monoclinic Sn₂Cu₅Ag₄Sb (space group Cm) by PBEsol → a-axis length 14.48 Å, b 4.102 Å, c lattice constant 7.569 Å, volumetric mass density 9.602 g/cm^3, avg. NN distance rNN 2.738 Å, β (conventional cell) 121.5 deg
tetragonal Cu₄PtPdCo₂ (space group P4mm), at 5 GPa by PBE → a-axis length 2.663 Å, c lattice constant 13.95 Å, volumetric mass density 11.31 g/cm^3, avg. NN distance rNN 2.528 Å, distance from palladium to the closest atom in its first coordination shell 2.592 Å, maximum first-shell Pd–neighbour separation r_max 2.663 Å
Pb2ZrTiO6 (space group P4mm), +1.5% uniaxial strain along [110] by PBE → a-axis length 5.708 Å, c lattice constant 4.384 Å, volumetric mass density 7.551 g/cm^3, avg. NN distance rNN 2.048 Å, distance from zirconium to the closest atom in its first coordination shell 1.973 Å, maximum first-shell Zr–neighbour separation r_max 2.126 Å
Sn₃GeS₈, ultrathin sheet by PBEsol → a-axis length 3.581 Å, b 12.41 Å, avg. NN distance rNN 2.499 Å, z_max − z_min of the atomic positions 3.030 Å, distance from sulfur to the closest atom in its first coordination shell 2.405 Å, maximum first-shell S–neighbour separation r_max 2.577 Å
PbBr2 (space group Cmce), -0.5% biaxial strain in the (001) plane by rev-vdW-DF2 → a-axis length 4.438 Å, b 7.484 Å, c lattice constant 13.01 Å, volumetric mass density 5.643 g/cm^3, avg. NN distance rNN 3.048 Å, distance from bromine to the closest atom in its first coordination shell 3.048 Å [lab value: unstrained PbBr2 (Pnma): density = 6.676 g/cm³ (273 K)]
tetragonal VCoSr₂O₆ (space group P4/mmm), at 8 GPa by PBEsol → a-axis length 3.762 Å, c lattice constant 7.401 Å, volumetric mass density 6.043 g/cm^3, avg. NN distance rNN 2.001 Å, distance from vanadium to the closest atom in its first coordination shell 1.818 Å, maximum first-shell V–neighbour separation r_max 1.881 Å
rhombohedral CrAgSeTe (space group R3m) by PBEsol → a-axis length 4.303 Å, c lattice constant 19.57 Å, volumetric mass density 5.817 g/cm^3, avg. NN distance rNN 2.450 Å, distance from tellurium to the closest atom in its first coordination shell 2.630 Å, maximum first-shell Te–neighbour separation r_max 2.780 Å
rhombohedral InScN₂ (space group R3̄m) by PBEsol → a-axis length 3.252 Å, c lattice constant 15.57 Å, volumetric mass density 6.561 g/cm^3, avg. NN distance rNN 2.264 Å, distance from indium to the closest atom in its first coordination shell 2.321 Å, maximum first-shell In–neighbour separation r_max 2.321 Å
hexagonal Nb₃TaN₄ (space group P6̄m2), -0.75% strain applied along the [0001] axis by PBEsol → a-axis length 5.872 Å, c lattice constant 2.839 Å, volumetric mass density 10.10 g/cm^3, avg. NN distance rNN 2.203 Å, distance from niobium to the closest atom in its first coordination shell 2.208 Å, maximum first-shell Nb–neighbour separation r_max 2.219 Å
tetragonal BiScNa₂Sb (space group P4/nmm) by PBEsol → a-axis length 4.226 Å, c lattice constant 16.94 Å, volumetric mass density 4.628 g/cm^3, avg. NN distance rNN 3.038 Å, distance from bismuth to the closest atom in its first coordination shell 2.999 Å, maximum first-shell Bi–neighbour separation r_max 3.488 Å
orthorhombic Al₈EuSr (space group Cmmm), (001) in-plane biaxial strain of -4.5% by PBE → a-axis length 5.944 Å, b 10.73 Å, c lattice constant 6.489 Å, volumetric mass density 3.655 g/cm^3, avg. NN distance rNN 2.693 Å, distance from europium to the closest atom in its first coordination shell 3.222 Å
orthorhombic WSnO₅ (space group Amm2), (010) in-plane biaxial strain of +2% by PBEsol → a-axis length 3.884 Å, b 3.753 Å, c lattice constant 13.82 Å, volumetric mass density 6.305 g/cm^3, avg. NN distance rNN 1.913 Å, distance from oxygen to the closest atom in its first coordination shell 1.779 Å
LiSbHf2O6 (space group I-42m), at 2 GPa by PBEsol → a-axis length 5.535 Å, c lattice constant 8.131 Å, volumetric mass density 7.754 g/cm^3, avg. NN distance rNN 2.123 Å, distance from lithium to the closest atom in its first coordination shell 2.555 Å, maximum first-shell Li–neighbour separation r_max 2.768 Å
hexagonal GeSb₄Te₇, (0001) in-plane biaxial strain of +3% by rev-vdW-DF2 → a-axis length 4.432 Å, c lattice constant 22.91 Å, volumetric mass density 6.192 g/cm^3, avg. NN distance rNN 3.065 Å, distance from antimony to the closest atom in its first coordination shell 3.054 Å, maximum first-shell Sb–neighbour separation r_max 3.219 Å [lab value: unstrained GeSb4Te7 (trigonal layered 147 phase, P-3m1): a = 4.23, c = 23.82 Å (single crystal, 300 K, powder XRD); unstrained GeSb4Te7 (trigonal, P-3m1): density = 6.503 g/cm³ (calculated from lattice parameters)]
cubic BiGa (space group Pm3̄m) by PBE → a-axis length 3.732 Å, volumetric mass density 8.905 g/cm^3, avg. NN distance rNN 3.232 Å, minimum Bi–neighbor distance d_min 3.232 Å
orthorhombic CrTi₂Si₆ (space group C222) by PBE → a-axis length 4.624 Å, b 8.097 Å, c lattice constant 6.445 Å, volumetric mass density 4.352 g/cm^3, avg. NN distance rNN 2.505 Å
Ta2VSi3C6 (space group P3m1) by PBE → a-axis length 3.200 Å, c lattice constant 16.17 Å, volumetric mass density 6.593 g/cm^3, avg. NN distance rNN 1.954 Å
24R-SiC (space group R3m), +2.4% biaxial strain in the (0001) plane by LDA → a-axis length 3.141 Å, c lattice constant 59.89 Å, volumetric mass density 3.123 g/cm^3, avg. NN distance rNN 1.886 Å, distance from carbon to the closest atom in its first coordination shell 1.884 Å, maximum first-shell C–neighbour separation r_max 1.915 Å [lab value: unstrained SiC (27R, R3m): a = 3.08, c = 68 Å; unstrained SiC (hexagonal, P63mc): density = 3.17 g/cm³ (single crystal)]
rhombohedral Ni₃VCu₄O₈ (space group R3̄m) by PBE+U → a-axis length 5.996 Å, c lattice constant 15.13 Å
rhombohedral WVCN (space group R3m) by PBE → a-axis length 3.038 Å, c lattice constant 14.90 Å, volumetric mass density 10.91 g/cm^3, avg. NN distance rNN 2.072 Å
trigonal V₃Cr₃C₄ (space group P3̄m1), at 5 GPa by PBEsol → a-axis length 2.884 Å, c lattice constant 13.32 Å, volumetric mass density 6.176 g/cm^3, avg. NN distance rNN 1.960 Å, average distance from the V site to its first coordination shell 2.015 Å
orthorhombic Nb₃HfO₈ (space group Immm) by PBE → a-axis length 6.121 Å, b 6.864 Å, c lattice constant 6.963 Å, volumetric mass density 6.643 g/cm^3, avg. NN distance rNN 2.051 Å, distance from oxygen to the closest atom in its first coordination shell 2.022 Å
tetragonal TiPbO₃ (space group P4mm) by PBE → a-axis length 3.837 Å, c lattice constant 4.754 Å, volumetric mass density 7.189 g/cm^3, avg. NN distance rNN 1.990 Å [lab value: a = 3.896 Å (perovskite cell, c/a 1.063), density = 8.014 g/cm³ (perovskite, from unit-cell volume)]
orthorhombic TaTiGe₂ (space group Pmm2), (001) in-plane biaxial strain of +1.2% by PBEsol → a-axis length 2.994 Å, b 4.261 Å, c lattice constant 5.085 Å, volumetric mass density 9.575 g/cm^3, avg. NN distance rNN 2.723 Å, distance from tantalum to the closest atom in its first coordination shell 2.741 Å
hexagonal Bi₂Na₃K₃ (space group P6̄m2) by r2SCAN → a-axis length 5.839 Å, c lattice constant 10.36 Å, volumetric mass density 3.280 g/cm^3, avg. NN distance rNN 3.402 Å
CoNiSi2As2 (space group R3m) by PBE → a-axis length 4.082 Å, c lattice constant 18.54 Å, volumetric mass density 6.027 g/cm^3, avg. NN distance rNN 2.386 Å, distance from silicon to the closest atom in its first coordination shell 2.337 Å, maximum first-shell Si–neighbour separation r_max 2.917 Å
HfNBr (space group Pmmn), at 6 GPa by PBE+D3(BJ) → a-axis length 3.501 Å, b 4.067 Å, c lattice constant 7.867 Å, volumetric mass density 8.077 g/cm^3, avg. NN distance rNN 2.292 Å, distance from hafnium to the closest atom in its first coordination shell 2.099 Å [lab value: HfNBr (Pmmn): a = 3.561, b = 4.117, c = 8.644 Å (diffraction, on the paper's own axes)]
rhombohedral Ti₄WC₅ (space group R3̄m), +1.2% strain applied along the [0001] axis by PBE → a-axis length 3.057 Å, c lattice constant 38.18 Å, volumetric mass density 7.020 g/cm^3, avg. NN distance rNN 2.167 Å, distance from titanium to the closest atom in its first coordination shell 2.158 Å, maximum first-shell Ti–neighbour separation r_max 2.191 Å
Ba3P (space group P63/mcm) by r2SCAN → a-axis length 8.207 Å, c lattice constant 8.096 Å, volumetric mass density 3.115 g/cm^3, avg. NN distance rNN 3.141 Å, distance from barium to the closest atom in its first coordination shell 3.141 Å, maximum first-shell Ba–neighbour separation r_max 3.141 Å
Al2NP (space group R3m), -1% uniaxial strain along [1-100] by PBEsol → a-axis length 3.424 Å, c lattice constant 17.46 Å, volumetric mass density 2.762 g/cm^3, avg. NN distance rNN 2.022 Å, distance from phosphorus to the closest atom in its first coordination shell 2.249 Å, maximum first-shell P–neighbour separation r_max 2.343 Å
trigonal CuCo₅ (space group P3̄m1), (0001) in-plane biaxial strain of +0.8% by PBE → a-axis length 2.513 Å, c lattice constant 12.27 Å, volumetric mass density 8.864 g/cm^3, avg. NN distance rNN 2.471 Å, distance from copper to the closest atom in its first coordination shell 2.513 Å, maximum first-shell Cu–neighbour separation r_max 2.574 Å
trigonal Re₂CoRbO₈ (space group P3̄m1) by PBE+U → a-axis length 5.839 Å, c lattice constant 7.639 Å